AcLaTl2Se2S2 (P2/m) | DFT (r2SCAN) | lowest optical phonon at the zone centre (negative if imaginary) 18.50 cm⁻¹ | mean electronic relative permittivity 6.370 | long-wavelength refractive index (mean over directions) 2.524
ScHfZnCd (P4mm), on the lattice of ScHfZnIn | DFT-PBEsol | calculated band gap 0.00 eV
HgCsBrICl (P2_1/m) | DFT-PBEsol | volume 42.1 Å³ per atom
B20 NiSi (P213) | r²SCAN+SOC | calculated band gap 0.00 eV [experiment: NiSi (Pnma): band gap 0 eV (a metal, no gap)]
Mn3BeO6 (R3) | DFT-PBEsol | bulk modulus 124 GPa
Sr3SeTe2 (P-3m1) | GLLB-SC | hole mass (harmonic mean over directions) 0.484 m_e
Cd4Mg2S3Se3 (Cm) | MACE-MPA-0 (machine-learned potential) | bulk modulus 62 GPa
IrMoTi2 (Fm-3m) | DFT (r2SCAN) | density of states within about 0.2 eV of the Fermi level 0.802 states/eV per atom | mean Fermi velocity 3.997 10⁵ m/s | shear modulus (Hill average) 95.17 GPa | Young's modulus (Hill average) 249.8 GPa | elastic constant C11 385.5 GPa | elastic constant C12 140.3 GPa
Zn2Au2Pd (R-3m), at 1.5 GPa | DFT (r2SCAN) (remark: without LO-TO splitting) | highest zone-center phonon frequency 183 cm⁻¹
Zr2CAs (P63/mmc) | LAK | density of states within about 0.2 eV of the Fermi level 0.468 states/eV per atom
NiRhIrZr (Pmmm) | mBEEF | density of states within about 0.2 eV of the Fermi level 0.835 states/eV per atom | mean Fermi velocity 3.671 10⁵ m/s
AlGaSb2 (P3m1) | PET-OMAD-S (machine-learned potential) (remark: without LO-TO splitting) | highest zone-center phonon frequency 309 cm⁻¹